Task: estimate the r²SCAN+rVV10 result for P1 Rh1 Sr1 [P63/mmc, no. 194].
Answer: volume per atom 21 Å³ per atom

Task: estimate the DFT (r2SCAN) result for MgPdCuAu [I-4m2].
Answer: volume per atom 15 Å³ per atom

Q: What does DFT-PBE give for C1 N1 V2 [R-3m, no. 166]?
A: The volume per atom is 9 Å³ per atom.

Q: What does r²SCAN+U give for Ba1 Fe1 O6 Ra1 W1 [I-4m2, no. 119]?
A: The volume per atom is 14 Å³ per atom.

Q: What does r²SCAN+rVV10 give for Au1 In1 Se4 Si1 [C2/c, no. 15]?
A: The volume per atom is 27 Å³ per atom.

Q: What does r²SCAN+U give for Co3 Cu1 Ni1 O8 [Cm, no. 8]?
A: The volume per atom is 10 Å³ per atom.

Q: What does r²SCAN+rVV10 give for TlAlTe2 [C2/m]?
A: The volume per atom is 33 Å³ per atom.

Q: What does DFT (r2SCAN) give for Ag2 O2 Sr1 [I41/amd, no. 141]?
A: The volume per atom is 17 Å³ per atom.

Q: What does r²SCAN+U give for Na4 Ni5 O10 [C2/m, no. 12]?
A: The volume per atom is 10 Å³ per atom.

Task: estimate the DFT (r2SCAN) result for gamma-AgI.
Answer: volume per atom 36 Å³ per atom
Experimentally, it has a volume of 34.31 Å³/atom (diffraction).

Task: estimate the DFT (r2SCAN) result for Ag1 Cl2 Cs1 [I-42d, no. 122].
Answer: volume per atom 32 Å³ per atom
Experiment gives Ag1 Cl2 Cs1 (Cmcm) a volume of 29.84 Å³/atom (diffraction).

Q: What does DFT (r2SCAN) give for F6 Na3 Rh1 [P21/c, no. 14]?
A: The volume per atom is 12 Å³ per atom.

Task: estimate the DFT (r2SCAN) result for Tl3Zn2F7 [I4/mmm].
Answer: volume per atom 16 Å³ per atom

Q: What does DFT (r2SCAN) give for As4 Fe3 Ni1 [P21/m, no. 11]?
A: The volume per atom is 14 Å³ per atom.

Q: What does DFT (r2SCAN) give for Be1 Cr1 O4 [I-4, no. 82]?
A: The volume per atom is 15 Å³ per atom.

Task: estimate the DFT (r2SCAN) result for Ti5S8 [P-3m1].
Answer: volume per atom 18 Å³ per atom